Simulation summary

tetragonal YOI (P4/nmm)
functional: an estimate of Ce³⁺'s light (PBEsol ΔSCF and a learned potential's force constants)
estimated Ce³⁺ Stokes shift: 0.13 eV
predicted full width at half maximum of each of the two Ce³⁺ emission sub-bands at 300 K: 144 meV

triclinic Ba8Sr8Y8Al5Si3O37N3 (P1), site: Y1
functional: an estimate of Ce³⁺'s light (PBEsol ΔSCF and a learned potential's force constants)
estimated Ce³⁺ Stokes shift: 0.29 eV
predicted full width at half maximum of each of the two Ce³⁺ emission sub-bands at 300 K: 220 meV

cubic K2LiGdH6 (Fm-3m)
functional: an estimate of Ce³⁺'s light (r²SCAN+U ΔSCF and a learned potential's force constants)
remark: in a strongly distorted host
estimated Ce³⁺ Stokes shift: 0.32 eV
predicted full width at half maximum of each of the two Ce³⁺ emission sub-bands at 300 K: 326 meV

rhombohedral Gd13Sc3O24 (R-3), site: Gd1
functional: an estimate of Ce³⁺'s light (PBEsol ΔSCF and a learned potential's force constants)
estimated Ce³⁺ Stokes shift: 0.41 eV
predicted full width at half maximum of each of the two Ce³⁺ emission sub-bands at 300 K: 275 meV

orthorhombic SrCaSiO4 (Pnma), site: Sr
functional: an estimate of Ce³⁺'s light (PBEsol ΔSCF and a learned potential's force constants)
estimated Ce³⁺ Stokes shift: 0.31 eV
predicted full width at half maximum of each of the two Ce³⁺ emission sub-bands at 300 K: 234 meV

rhombohedral Gd10Lu3Sc3O24 (R-3), site: Gd1
functional: an estimate of Ce³⁺'s light (PBEsol ΔSCF and a learned potential's force constants)
estimated Ce³⁺ Stokes shift: 0.43 eV
predicted full width at half maximum of each of the two Ce³⁺ emission sub-bands at 300 K: 282 meV

rhombohedral LaYO3 (R-3)
functional: an estimate of Ce³⁺'s light (r²SCAN+U ΔSCF and a learned potential's force constants)
estimated Ce³⁺ Stokes shift: 0.51 eV
predicted full width at half maximum of each of the two Ce³⁺ emission sub-bands at 300 K: 306 meV

triclinic LiBaAl3N4 (P-1)
functional: an estimate of Ce³⁺'s light (r²SCAN+U ΔSCF and a learned potential's force constants)
estimated Ce³⁺ Stokes shift: 0.13 eV
predicted full width at half maximum of each of the two Ce³⁺ emission sub-bands at 300 K: 145 meV

tetragonal Sr3SiO5 (P4/ncc), site: Sr1
functional: an estimate of Ce³⁺'s light (r²SCAN+U ΔSCF and a learned potential's force constants)
estimated Ce³⁺ Stokes shift: 0.37 eV
predicted full width at half maximum of each of the two Ce³⁺ emission sub-bands at 300 K: 246 meV

M-type GdTaO4 (C2/c)
functional: an estimate of Ce³⁺'s light (PBEsol ΔSCF and a learned potential's force constants)
estimated Ce³⁺ Stokes shift: 0.33 eV
predicted full width at half maximum of each of the two Ce³⁺ emission sub-bands at 300 K: 259 meV

monoclinic Rb3GdSc2O6 (C2/m)
functional: an estimate of Ce³⁺'s light (PBEsol ΔSCF and a learned potential's force constants)
estimated Ce³⁺ Stokes shift: 0.25 eV
predicted full width at half maximum of each of the two Ce³⁺ emission sub-bands at 300 K: 222 meV

tetragonal Ca3SiO5 (P4/ncc)
functional: an estimate of Ce³⁺'s light (r²SCAN+U ΔSCF and a learned potential's force constants)
estimated Ce³⁺ Stokes shift: 0.35 eV
predicted full width at half maximum of each of the two Ce³⁺ emission sub-bands at 300 K: 246 meV